Simulation summary

monoclinic Sr4CrFeO6 (C2/m), uniaxially strained by -1.6% along [001] by vdW-DF2 -> maximum atom-resolved spin moment 3.239 μ_B
triclinic La3CrReO9 (P-1) by PBE+U -> maximum atom-resolved spin moment 2.830 μ_B
Cs2FeBrF6 (I4/mmm), -2.4% uniaxial strain along [110] by HSE12 -> maximum atom-resolved spin moment 4.361 μ_B
Na2ScCrSe4 (P2/m), spins parallel by GGA-PBEsol -> maximum atom-resolved spin moment 2.931 μ_B
Cu4O3 (I41/amd), -1.5% uniaxial strain along [100] by HSE -> maximum atom-resolved spin moment 0.726 μ_B; vs lab value: Cu4O3 (I41/amd): ordered moment 0.46 μB (for Cu, on Cu²⁺, the only magnetic site, by neutron diffraction, on a natural single crystal)
trigonal CsRbMgCrH6 (P3m1), magnetic moments reversed on every other (10-10) plane by r²SCAN -> maximum atom-resolved spin moment 1.581 μ_B, energy relative to the FM-initialized state 0.13 meV per Cr atom
tetragonal La2MnZnAs2S2 (P-4m2) by r²SCAN -> maximum atom-resolved spin moment 4.035 μ_B
H4CuO2F2 (C2/m) by rev-vdW-DF2 -> maximum atom-resolved spin moment 0.701 μ_B, median energy of optical excitations 10.86 eV; vs lab value: ordered moment 0.8 μB (for Cu, neutron diffraction)
CrGeO3 (Pmma), spins alternating (100) planes by r²SCAN+rVV10 -> maximum atom-resolved spin moment 3.203 μ_B, energy relative to the FM-initialized state -20.18 meV per Cr atom
Mg2MnTeO6 (P1), spins parallel by GGA-PBEsol -> maximum atom-resolved spin moment 4.369 μ_B
tetragonal CrSn2O6 (P42/mnm), uniaxially strained by -1.6% along [110] by r²SCAN -> maximum atom-resolved spin moment 2.085 μ_B, median energy of optical excitations 4.990 eV, strain energy per atom 3.861 meV per atom, axial stress under uniaxial loading (tensile positive) -6.545 GPa
tetragonal ordered AmOBr0.5Cl0.5 (P4mm), +3% (100) biaxial strain, out-of-plane dimension fixed by r²SCAN -> maximum atom-resolved spin moment 6.029 μ_B
rhombohedral MnZrF6 (R-3) by PBEsol+U -> maximum atom-resolved spin moment 4.702 μ_B
tetragonal CsRbReO4 (I-4) by LDA -> maximum atom-resolved spin moment 0.529 μ_B
rhombohedral KGdSSe (R3m), at the lattice parameters of KLaSSe by GGA-PBEsol -> maximum atom-resolved spin moment 6.771 μ_B
LaCrCl2F4 (I4/mmm), spins alternating (001) planes by PBEsol+U -> maximum atom-resolved spin moment 2.888 μ_B
cubic Mg3Dy (Fm-3m) by LDA (remark: not the ground state) -> maximum atom-resolved spin moment 4.622 μ_B
2H delafossite CuCrO2, ↑↓↑↓ spin order by DD-PBE0 -> maximum atom-resolved spin moment 2.859 μ_B; vs lab value: CuCrO2 (R-3m): ordered moment 2.8 μB (for Cr, give or take 0.2, the largest moment of an elliptical helix, at 5 K, by neutron diffraction, on a single crystal)
C14H12CoN2O10 (P-1) by rVV10 -> maximum atom-resolved spin moment 2.591 μ_B
orthorhombic CrAs2 (Pnn2), at 7.5 GPa by N12 -> maximum atom-resolved spin moment 1.654 μ_B
rhombohedral BiVCl6 (R-3), uniaxially strained by -2% along [0001] by HSE -> maximum atom-resolved spin moment 1.877 μ_B
Ba3Fe2PbO9 (P-3m1) by HSE -> maximum atom-resolved spin moment 3.750 μ_B
Ni2GeO4 (Fd-3m), at 5 GPa by r²SCAN -> maximum atom-resolved spin moment 1.653 μ_B, median energy of optical excitations 8.034 eV; vs lab value: Ni2GeO4 (cubic, Fd-3m) at ambient pressure: ordered moment 2.2 μB (for Ni, 4.2 K)
trigonal BaIrSiO6 (P312), [0001], [11-20] shear strain component = +4.5% by HSE -> maximum atom-resolved spin moment 1.582 μ_B